Calculated properties

When Co3O4 in Fd-3m is calculated with PBE+D3 (remark: D3 may have made this false), the m_spin(Co) is 2.10 Bohr magnetons. Measurements on it find an ordered moment of 3.4 μB (spinel, for Co, neutron diffraction).
We ran PBE+D3 on Co2TiGa in Fm-3m and found that its V/N is 12.0 Å3/atom. Measurements on Co2TiGa (Fm-3m) find a volume of 12.47 Å³/atom (diffraction).
We ran HSE06+D3, on the crystal relaxed again in that on rhombohedral Bi in R-3m (remark: relaxed again to a volume 8% smaller than its ground state's) and found that its elastic modulus C33 is 53.7 GPa, its elastic modulus C44 is 30.6 GPa and its elastic modulus C66 is 35.5 GPa. Experimentally, it has a C33 of 38.2 GPa (single crystal, 295 K), a C44 of 11.23 GPa (single crystal, 298 K, adiabatic) and a C66 of 19.4 GPa (single crystal, 301 K).
We ran optB86b-vdW on perovskite YTiO3 in Pnma and found that its a-axis lattice constant is 5.673 Å, its b-axis length is 7.603 Å and its lattice parameter c is 5.294 Å. In the lab, it shows a = 5.679 Å (293 K, diffraction, on the paper's own axes).
When Heusler Ni2HfGa is calculated with vdW-DF2, the V/N is 15.1 Å3/atom. As measured, Ni2HfGa (Fm-3m) has a volume of 13.81 Å³/atom (diffraction).
When hexagonal Na3Sb in P63/mmc is calculated with PBEsol, the V/N is 28.9 Å3/atom. Experiment gives it a volume of 29.48 Å³/atom (diffraction).
When NaYTe4O10 in P4_2/nbc is calculated with optB86b-vdW, the V/N is 16.8 Å3/atom. In experiments on NaYTe4O10 (P42/nbc), the volume is 16.82 Å³/atom (298 K, diffraction).
When H-phase Ti2CS is calculated with PBE, the a-axis lattice constant is 3.203 Å and the lattice parameter c is 11.259 Å. As measured, it has a = 3.209, c = 11.21 Å (Ti4C2S2 type, 298 K).
We ran BEEF-vdW, with its ensemble's spread on rock-salt CeS and found that its formation energy per atom is -2.10 eV/atom. Experimentally, it has a formation enthalpy of -456.47 kJ/mol (298 K).
When Ag2MoO4 in Fd-3m is calculated with vdW-DF-cx, the V/N is 14.2 Å3/atom. Experimentally, Ag2MoO4 (Fd-3m) has a volume of 14.45 Å³/atom (298 K, diffraction).
When diopside (CaMgSi2O6) in C2/c is calculated with LDA, the calculated bandgap energy is 5.32 eV.
We ran BLYP on Ca2AlTaO6 in P2_1/c and found that its static relative permittivity is 26.1. In experiments on Ca(Al0.5Ta0.5)O3 (alloy, perovskite, P21/c), the static permittivity is 20 (ceramic, microwave frequency).
When NaCl is calculated with LAK (remark: without LO-TO splitting), the highest-frequency Γ mode without LO–TO splitting is 185 cm⁻¹. As measured, NaCl (Fm-3m) has a highest zone-centre phonon of 164 cm⁻¹ (film, far-infrared transmission).
We ran r²SCANh on α-TeO2 in P41212 and found that its formation energy per atom is -1.03 eV/atom. In the lab, TeO2 (P41212) shows a formation enthalpy of -322.7 kJ/mol (298.15 K).
When InBr3 in C2/m is calculated with r2SCAN, the formation energy per atom is -1.02 eV/atom. In the lab, it shows a formation enthalpy of -98.2 kcal/mol, or -1.06 eV/atom (298 K).
We ran r²SCAN+rVV10, corrected for spin-orbit coupling on cubic Nb3Sn and found that its formation energy per atom is -0.25 eV/atom. In the lab, NbSn0.3333 (alloy, Pm-3n) shows a formation enthalpy of -21.59 kJ/mol (298 K, Knudsen effusion mass spectrometry at high temperature).